DFT results

Within PBE, Nb1 Si2 Zr1 (P21/m, monoclinic) is found to have a calculated Eg of 0.00 eV. Ge1 Sb2 Sn1 Te5 (Cm, monoclinic) (-1% uniaxial strain along [001]) was studied in r2SCAN, where its calculated Eg equals 0.00 eV. YPtSb (F-43m) (+1% biaxial strain in the (001) plane) was studied in LDA (remark: doubtful: the gap is so narrow that the bands may be crossed or inverted), where its calculated Eg equals 0.09 eV. As measured, unstrained YPtSb (F-43m) has a band gap of 0.16 eV (high-temperature resistivity). Ni2 Pt1 Ru1 Si4 (Pm, monoclinic) was studied in r2SCAN, where its calculated Eg equals 0.00 eV. Al1 As1 In1 P1 (Pm, monoclinic) was studied in HSE06@PBE, where its calculated Eg equals 1.79 eV. Rb3Bi (Fm-3m) (at 2 GPa) was studied in GW (G₀W₀@PBE), where its calculated Eg equals 1.12 eV. Ba3 O5 Ti1 (I4/mcm, tetragonal) was studied in r2SCAN, where its calculated Eg equals 3.21 eV. Cd1 Cu2 (P63/mmc, hexagonal) (+2% uniaxial strain along [11-20]) was studied in PBE, where its calculated Eg equals 0.00 eV. La1 Lu1 O6 Sc1 Y1 (R3, rhombohedral) was studied in LDA (VWN), where its calculated Eg equals 3.81 eV. Within HSE06@PBE, Li2 Nb1 O6 Ta1 (C2, monoclinic) (+1% uniaxial strain along [001], other dimensions held) is found to have a calculated Eg of 5.80 eV. Within AM05, Bi1 O6 Pb2 Ta1 (Amm2, orthorhombic) is found to have a calculated Eg of 1.55 eV. tetragonal WO3 (P4/nmm, tetragonal) (+1.5% uniaxial strain along [001]) was studied in HSE06@PBE, where its calculated Eg equals 2.21 eV. Experiment gives unstrained WO3 (phase not stated) a band gap of 2.8 eV (indirect, approximate). W2Se3Te (P-3m1) (P-3m1 order with 24% unlike pairs) was studied in GLLB-SC, where its calculated Eg equals 0.70 eV. Mo1 S1 Se1 (P-3m1, trigonal) (-1.5% biaxial strain in the (0001) plane) was studied in GW (G₀W₀@PBE) (remark: doubtful), where its calculated Eg equals 1.08 eV. In the lab, Mo1 S1 Se1 (P3m1) shows a band gap of 1.96 eV (film, 1 layer, 13 K, scanning tunnelling spectroscopy). Al5 Ga3 N8 (P3m1, trigonal) (P3m1 order with 12% unlike pairs) was studied in HSE06@PBE, where its calculated Eg equals 4.01 eV. Within HSE06@PBE, a sheet of In2Ga2SSe3 (+2.4% biaxial strain in its plane) is found to have a calculated Eg of 1.90 eV.